r²SCAN+U gives KPuO2 (space group R-3m, no. 166) a theoretical band gap Eg of 1.59 eV.
DFT-HSE06 predicts that ordered CoSeBr0.5Cl0.5 (space group Pmm2, no. 25) has a theoretical band gap Eg of 0.49 eV.
DFT-HSE06 predicts that Ba2La2MgTi3O12 (space group R-3m, no. 166) has a theoretical band gap Eg of 3.93 eV.
DFT-HSE06 predicts that Cs2YbMgBi2 (space group P-4m2, no. 115) has a theoretical band gap Eg of 1.17 eV.
DFT-HSE06 gives Mg3Si6As8 (space group P4332, no. 212) a theoretical band gap Eg of 2.36 eV.
DFT-HSE06 gives CeMg4N4 (space group C2/m, no. 12) a theoretical band gap Eg of 2.25 eV.
r²SCAN+rVV10 predicts that C3H7N2NaO5 (space group P212121) has a theoretical band gap Eg of 3.88 eV.
DFT-r2SCAN predicts that CaPdGe (space group P-6m2, no. 187) has a theoretical band gap Eg of 0.00 eV.
r²SCAN+rVV10 predicts that β-Se2Br2 has a theoretical band gap Eg of 1.80 eV.
DFT-r2SCAN gives Rb2CaSnO4 (space group I-4, no. 82) a theoretical band gap Eg of 3.30 eV.
r²SCAN+rVV10 predicts that KNaThBr6 (space group P-31c) has a theoretical band gap Eg of 4.54 eV.
DFT-HSE06 gives RbLaSiSe4 (space group P21, no. 4) a theoretical band gap Eg of 3.05 eV.
DFT-r2SCAN predicts that Nb3RuIr2 (space group Cmmm) has a theoretical band gap Eg of 0.00 eV.
DFT-HSE06 predicts that ZrTiO4 (space group I41/a) has a theoretical band gap Eg of 4.88 eV. When ZrTiO4 (alloy, Pbcn) is measured, the band gap is 3.65 eV (diffuse reflectance at room temperature).
DFT-HSE06 gives AgH4Te (space group C2/m) a theoretical band gap Eg of 0.80 eV.
DFT-HSE06 gives Bi2PdF8 (space group C2/m) a theoretical band gap Eg of 3.74 eV.